1. AlB2-type YB2 [P6/mmm]: r²SCAN G-modulus 158 GPa, elastic modulus 360 GPa
2. TlDy3Te2 [Immm]: r²SCAN G-modulus 34 GPa, elastic modulus 85 GPa
3. AlCuMg₂Se₄ [I4̄]: r²SCAN+rVV10 G-modulus 22 GPa, elastic modulus 59 GPa
4. Al₃LiY₄ [I4/mmm]: r²SCAN G-modulus 38 GPa, elastic modulus 94 GPa
5. LiCu2Ge [Fm-3m]: r²SCAN G-modulus 45 GPa, elastic modulus 118 GPa
6. Hf₃N₄Y [Cmmm]: PBEsol G-modulus 170 GPa, elastic modulus 418 GPa
7. ScZr4Te8 [R-3m]: r²SCAN G-modulus 29 GPa, elastic modulus 72 GPa
8. Pd [Fm-3m]: r²SCAN G-modulus 58 GPa, elastic modulus 157 GPa [experiment: shear modulus 43 GPa (polycrystal), Young's modulus 113 GPa (polycrystal, 291 K, cast, static or longitudinal vibrations)]
9. HfTiCN [R3m]: r²SCAN+rVV10 G-modulus 199 GPa, elastic modulus 479 GPa
10. HfPb₄Pd₁₅ [P4/mmm]: r²SCAN G-modulus 57 GPa, elastic modulus 152 GPa
11. BLaO₃ [Pnma]: r²SCAN G-modulus 52 GPa, elastic modulus 135 GPa
12. kotulskite (PdTe) [P6₃/mmc]: PBEsol G-modulus 23 GPa, elastic modulus 65 GPa
13. GaPd₃Sc₂ [P3̄m1]: r²SCAN G-modulus 17 GPa, elastic modulus 49 GPa
14. SnTe [Cmcm]: r²SCAN+rVV10 G-modulus 19 GPa, elastic modulus 47 GPa [experiment: SnTe (Fm-3m): shear modulus 20.8 GPa (isotropic average of measured elastic constants), Young's modulus 51.2 GPa (ultrasonic pulse echo)]
15. S₄SeTe₂Y₄ [C2/m]: r²SCAN+rVV10 G-modulus 31 GPa, elastic modulus 79 GPa
16. In₄P₆S₁₈ [P2₁/c]: r²SCAN+rVV10 G-modulus 17 GPa, elastic modulus 43 GPa
17. alpha-Y: r²SCAN G-modulus 28 GPa, elastic modulus 69 GPa [experiment: shear modulus 25.8 GPa (hcp), Young's modulus 65 GPa]
18. Ca₃Sn₅ [Cmcm]: r²SCAN G-modulus 20 GPa, elastic modulus 50 GPa
19. BaCd [Pm-3m]: r²SCAN G-modulus 13 GPa, elastic modulus 34 GPa
20. Co₄CuInS₈ [F4̄3m]: r²SCAN G-modulus 55 GPa, elastic modulus 143 GPa
21. Zn2BeO3 [Cmc21]: r²SCAN+rVV10 G-modulus 68 GPa, elastic modulus 181 GPa
22. Sr2Mg5Ag5 [Pmmm]: r²SCAN G-modulus 22 GPa, elastic modulus 56 GPa
23. Al₃Hf₃N [Fd3̄m]: r²SCAN G-modulus 100 GPa, elastic modulus 246 GPa
24. GaMn₃N [Pm3̄m]: r²SCAN G-modulus 68 GPa, elastic modulus 170 GPa
25. MnCr2O4 [Fd-3m]: r²SCAN+U G-modulus 71 GPa, elastic modulus 189 GPa
26. orthorhombic Ge₃Ru₂: r²SCAN G-modulus 105 GPa, elastic modulus 264 GPa
27. HgAlSbTe [R3m]: r²SCAN+rVV10 G-modulus 22 GPa, elastic modulus 57 GPa
28. L13 CuPt₃: r²SCAN G-modulus 87 GPa, elastic modulus 234 GPa
29. La₃Te₄ [I4̄3d]: PBEsol G-modulus 29 GPa, elastic modulus 75 GPa
30. Sc5As4S [Immm]: r²SCAN G-modulus 65 GPa, elastic modulus 159 GPa
31. Ba₈O₂₄Sb₄Zr₃ [I4/mmm]: r²SCAN G-modulus 86 GPa, elastic modulus 214 GPa
32. AsNiV [Pnma]: r²SCAN+rVV10 G-modulus 80 GPa, elastic modulus 205 GPa